A (0001) film of Mo$_{2}$Ti$_{3}$ (slab thickness ca. 9 Å, Miller indices {111} referred to the underlying cubic lattice) was studied in DFT (PBEsol), where its work function φ equals 3.8 eV.
Mg substituting for Zn (6-fold site) in Zn$_{2}$Sr (P6$_{3}$/mmc, no. 194) (1 out of 24) was studied in HSE06 hybrid DFT, where its N(E) within ~0.4 eV of E$_{F}$ equals 0.465 states/eV per atom.
As substituting for Ge in HfPdGe (P63mc) (1 in 12) was studied in DFT (PBEsol), where its N(E) within ~0.4 eV of E$_{F}$ equals 0.286 states/eV per atom.
In the lab, GdMg3 (Fm-3m) shows a volume of 24.41 Å³/atom (diffraction). Within MACE-MPA-0 (machine-learned potential), GdMg$_{3}$ (Fm$\bar{3}$m, no. 225) (remark: not the ground state) is found to have a mean atomic volume of 25 Å³ per atom.
Sn$_{4}$AgAuCo$_{2}$ (C2/m, no. 12) was studied in MACE-MPA-0 (machine-learned potential), where its ΔH$_{f}$ equals -0.1 eV per atom.
Within r2SCAN+rVV10, CuMnY$_{2}$C (P4/mmm, no. 123) (remark: not the ground state) is found to have a N(E) within ~0.4 eV of E$_{F}$ of 0.545 states/eV per atom, a spin polarization near E$_{F}$ of -10.58 % and a highest spin moment of any atom of 3.040 μB.
Cu substituting for Ca in MnCaF$_{6}$ (R$\bar{3}$, no. 148) (1 out of 4) was studied in DFT-LDA, where its total spin moment per cell equals 12.92 μB and its highest spin moment of any atom equals 2.630 μB.
A neutral vacant Zn site (site 5 of 5) in Zn$_{5}$Hg$_{2}$Se$_{2}$Te$_{5}$ (P1, no. 1) (28-atom supercell, elemental reference states) was studied in PET-OMat-S (machine-learned potential), where its formation energy equals 2.1 eV.
Within r2SCAN meta-GGA, Sb substituting for Te in platinum ditelluride (P$\bar{3}$m1, no. 164) (1 out of 18) is found to have a N(E) within ~0.4 eV of E$_{F}$ of 0.337 states/eV per atom.
Bi$_{3}$SbSe$_{6}$ (010) (P2$_{1}$/m, no. 11) (4.1 Å thick) was studied in r2SCAN meta-GGA (remark: doubtful: it includes the strain energy of another functional's geometry), where its E$_{surf}$ equals 0.2 J/m².
Within WC, NbTaSnO$_{6}$ (010) (Cm, no. 8) (7.7 Å thick) is found to have an electron affinity (EA) of 3.5 eV.
Within HSE06 hybrid DFT, a neutral vacant Hf site (8-fold site) in Ru$_{2}$TaHf$_{3}$ (P4/mmm, no. 123) (24 atoms/cell) is found to have a N(E) within ~0.4 eV of E$_{F}$ of 0.583 states/eV per atom.
Within r2SCAN+D3(BJ), P substituting for S (3-fold site) in Sb$_{2}$S$_{2}$Se (C2/m, no. 12) (1 out of 12) is found to have a lattice parameter along the a axis of 14.57 Å, a cell parameter along the b axis of 3.816 Å, a c-axis lattice parameter of 9.368 Å, an average nearest-neighbor distance at the 3-coordinate dopant site of 2.579 Å and a volume change per atom of -2.375 %.
GaCrTa$_{6}$ (Pm$\bar{3}$, no. 200) was studied in DFT (PBEsol), where its elastic-constant Debye temperature T$_{D}$ equals 325.3 K.
Within optPBE-vdW, LuYSi$_{2}$ (Pm, no. 6) is found to have a N(E) within ~0.4 eV of E$_{F}$ of 0.511 states/eV per atom and a ΔH$_{mix}$ relative to YSi (Cmcm) and LuSi (Cmcm) of 6.621 meV per atom.
Within r2SCAN meta-GGA, Cu$_{2}$Zr$_{2}$P$_{3}$ (P$\bar{1}$, no. 2) is found to have a N(E) within ~0.4 eV of E$_{F}$ of 0.343 states/eV per atom.
Within PET-OMat-S (machine-learned potential), Zn substituting for In (site 1 of 3) in InAg$_{2}$ (P$\bar{6}$m2, no. 187) (1 out of 16) is found to have a ΔE$_{sub}$ of -0.1 eV.
Measurements on Ga2O3 (C2/m) find an electron affinity of 4 eV (approximate). α-gallium(III) oxide (11$\bar{2}$0) (7.5 Å thick) was studied in DFT (PBEsol), where its electron affinity (EA) equals 5.5 eV.
Within DFT-LDA, SnHfSe$_{2}$Te$_{2}$ (C2/m, no. 12) is found to have a N(E) within ~0.2 eV of E$_{F}$ of 0.427 states/eV per atom.
Si$_{2}$GeC$_{3}$ (Cm, no. 8) was studied in r2SCAN meta-GGA, where its m$_{e}$* equals 0.46 m_e.
Within r2SCAN+D3(BJ), a sheet of TeAsI (P2$_{1}$/m, no. 11) (number of layers: 1) is found to have a cleavage energy of 0.3 J/m².
Within HSE06 hybrid DFT, Na$_{4}$KI$_{5}$ (100) (I4/mmm, no. 139) (9.3 Å thick) is found to have a theoretical E$_{g}$^dir of 4.162 eV.
Within DFT (PBEsol), Fe substituting for Rh in Co$_{2}$RhTi (P4/mmm, no. 123) (1 out of 8) is found to have a ΔE$_{sub}$ of 0.7 eV.
The (100) surface of CaRhBi2 (P4/nmm) (9.0 Å film) was studied in DFT (PBEsol), where its E$_{surf}$ equals 0.6 J/m².